First-principles data

Task: estimate the LDA result for Al4P2AsSb (P-4m2).
Answer: calculated smallest direct gap 0.820 eV

Task: estimate the GGA-PBEsol result for Sb2GaN2As (P3m1) (constrained to the In2GaN2As lattice) (remark: without LO-TO splitting).
Answer: highest zone-center phonon 477 cm-1

Q: What does WC give for ZnTi3C2 MAX phase?
A: The density of states within about 0.4 eV of the Fermi level is 0.527 states/eV per atom.

Task: estimate the LDA result for AlGa3PAs3 (Pmm2) ([010] axis strained uniaxially by +1.5%).
Answer: volume 21.9 Å³/atom

Task: estimate the HSE06 result for CaHOF (R3m) (+1.6% biaxial strain in the (0001) plane).
Answer: lowest optical phonon at the zone centre (negative if imaginary) 223.9 cm⁻¹

Task: estimate the HSE06+D3(BJ) result for HfSSe (P3m1) (pressurized to 4 GPa).
Answer: volume 20.6 Å³/atom

Task: estimate the GGA-PBEsol result for CrIr3 (P2/m) (remark: not the ground state; doubtful: it relaxed to a cell whose proportions differ from the given one's by over 8%).
Answer: magnetic moment 0.00 μB/atom

Task: estimate the vdW-DF-cx result for AlRhW2 (I4/mmm) (constrained to the W2RhCo lattice).
Answer: density of states within about 0.2 eV of the Fermi level 0.691 states/eV per atom and mean Fermi velocity 4.207 10⁵ m/s

Q: What does r²SCAN give for CdThNAs (R-3m) ([11-20] axis strained uniaxially by -0.75%)?
A: The lowest optical phonon at the zone centre (negative if imaginary) is 61.41 cm⁻¹.

Task: estimate the r²SCAN result for FeB-type manganese monoboride.
Answer: volume 8.3 Å³/atom
When it is measured, the volume is 8.58 Å³/atom (diffraction).

Task: estimate the SevenNet-l3i5 (machine-learned potential) result for BiLaSr2O6 (R-3).
Answer: shear modulus (Hill average) 46.55 GPa, Young's modulus (Hill average) 120.2 GPa, elastic constant C11 181.6 GPa, elastic constant C12 81.76 GPa, elastic constant C13 53.79 GPa and elastic constant C33 138.5 GPa

Q: What does PBEsol+DMFT give for Mn3PtB2 (Fmm2)?
A: The largest lasting moment of a d shell in the paramagnet is 2.573 μB and the largest instantaneous moment of a d shell is 3.029 μB.

Task: estimate the HSEsol result for magnesium aluminate spinel ([111] axis strained uniaxially by -3%).
Answer: calculated smallest direct gap 7.067 eV

Task: estimate the PET-MAD-S 1.6+D3(BJ) (machine-learned potential) result for LiNa2P (P63/mmc) (remark: without LO-TO splitting).
Answer: highest zone-center phonon 352 cm-1

Q: What does GFN1-xTB (tight binding) give for zinc-blende indium phosphide (F-43m) ([110] axis strained uniaxially by +0.8%)?
A: The volume is 26.7 Å³/atom.
In experiments on unstrained InP (F-43m), the volume is 25.41 Å³/atom (diffraction).

Task: estimate the GGA-PBEsol result for TaBa2O4 (I4/mmm) (pressurized to 2 GPa) (remark: without LO-TO splitting).
Answer: highest zone-center phonon 576 cm-1

Task: estimate the HSE06 result for HfSi3C4 (Amm2).
Answer: calculated band gap 1.94 eV

Q: What does GGA-PBEsol give for Li2InGaSe4 (I-4) (at 1.5 GPa)?
A: The lowest optical phonon at the zone centre (negative if imaginary) is 57.65 cm⁻¹, the mean electronic relative permittivity is 6.103, the long-wavelength refractive index (mean over directions) is 2.470 and the birefringence (extraordinary less ordinary index) is 0.080.

Task: estimate the PET-MAD-S 1.6 (machine-learned potential) result for InAg8Au2Sb (C2/m) (pressurized to 5 GPa).
Answer: lowest optical phonon at the zone centre (negative if imaginary) 56.49 cm⁻¹

Task: estimate the r²SCAN result for Cu4Mo (I4/m) (constrained to the MoNi4 lattice).
Answer: resistivity from phonons at 300 K (in the basal plane) 48.68 μΩ cm, resistivity from phonons at 300 K (along c) 32.97 μΩ cm, electron-phonon coupling constant λ 0.443 and electrons' mean free path at 300 K 3.021 nm

Task: estimate the PBEsol+DMFT result for Ta2NbHfC4 (P2/m).
Answer: largest lasting moment of a d shell in the paramagnet 0.045 μB, largest instantaneous moment of a d shell 1.657 μB and mass enhancement of the quasiparticles 1.022

Q: What does LDA give for NiRh2HgC (P4/mmm)?
A: The volume is 12.5 Å³/atom.

Q: What does HSE06 give for SrRuTeO6 (P312) (at 5 GPa)?
A: The largest spin moment on one atom is 1.324 μB.

Task: estimate the GGA-PBEsol result for MgCdGe2Bi3As (P1).
Answer: volume 31.3 Å³/atom